GaBAs2 (P-4m2) by DFT-PBE (remark: doubtful: it includes the strain energy of another functional's geometry) → excess enthalpy over a mechanical mixture of F-43m GaAs and F-43m BAs 192.6 meV atom⁻¹
NaLi2P (Fm-3m) by WC → hole conductivity effective mass (directional harmonic mean) 0.363 m_0
InAlN2 (R3m) by DFT (LDA) → ΔEf -0.87 eV per atom
ZrPd2 (I4/mmm) by DFT-PBEsol → atomic volume 16.7 Å³/atom
tetragonal PbSiGe2 (No. 115) by DFT (LDA) → bulk modulus B 61 GPa
SrZn5 (P6/mmm) by DFT-PBEsol → bulk modulus B 66 GPa
tetragonal zirconium tin sulfide ZrSnS4 (No. 82) by DFT-PBEsol → atomic volume 27.9 Å³/atom
tetragonal copper tantalum sulfide (Cu3TaS4) (No. 121) by DFT (r2SCAN) (remark: without LO-TO splitting) → maximum zone-center phonon frequency (no LO-TO splitting) 416 cm⁻¹ [experiment: Cu3TaS4 (P-43m): highest zone-centre phonon 413 cm⁻¹ (nanostructure, Raman)]
cubic lead chloride (PbCl2) (No. 225) by DFT-PBE → atomic volume 29.3 Å³/atom [experiment: PbCl2 (Pnma): volume 25.91 Å³/atom (diffraction)]
tetragonal Ru2RhPt intermetallic (No. 139) by DFT-PBEsol (remark: without LO-TO splitting) → maximum zone-center phonon frequency (no LO-TO splitting) 224 cm⁻¹
B1 barium sulfide by PBE+D3 → hole conductivity effective mass (directional harmonic mean) 0.555 m_0
hafnon (hafnium silicate) by DFT-PBEsol → C33 488.3 GPa, C44 110.4 GPa, Poisson's ratio (Hill) 0.296, polycrystalline P-wave velocity 7.357 km s⁻¹, shear sound speed (polycrystalline) 3.962 km s⁻¹, Debye temperature derived from elastic moduli 596.3 K
zinc-blende cadmium sulfide (No. 216) by DFT-PBEsol (remark: without LO-TO splitting) → maximum zone-center phonon frequency (no LO-TO splitting) 232 cm⁻¹ [experiment: CdS (F-43m): highest zone-centre phonon 246 cm⁻¹ (film, 4.1 nm, 100 K, in situ resonant Raman)]
trigonal ordered Ge0.25Si0.75 (No. 156), -1.6% (0001) biaxial strain by DFT-PBEsol → ε⊥ (normal to the (0001) plane) 0.591 %
wurtzite cadmium selenide (No. 186) by HSE06@PBE → calculated band-gap energy 1.43 eV [experiment: band gap 1.75 eV (hexagonal)]
trigonal MoTi2CN2 (No. 156), using the Ti2HfCN2 cell parameters by DFT-PBEsol → (ρλ)_c 9.748 10⁻¹⁶ Ω m²